ordered Ge$_{0.25}$Si$_{0.75}$C (Pmn2$_{1}$, #31) was studied in DFT-HSE06, where its volume equals 10.7 Å³ per atom.
Within DFT-r2SCAN, C$_{2}$MgN$_{2}$Si$_{3}$ (Pmn2$_{1}$, #31) is found to have a volume of 10.4 Å³ per atom.
When As2Te3 (C2/m) is measured, the volume is 28.45 Å³/atom (diffraction). beta-As$_{2}$Te$_{3}$ (R-3m, #166) was studied in optB86b-vdW, where its volume equals 28.1 Å³ per atom.
Li$_{2}$N$_{4}$Ti$_{3}$ (R-3m, #166) was studied in DFT-r2SCAN, where its volume equals 9.1 Å³ per atom.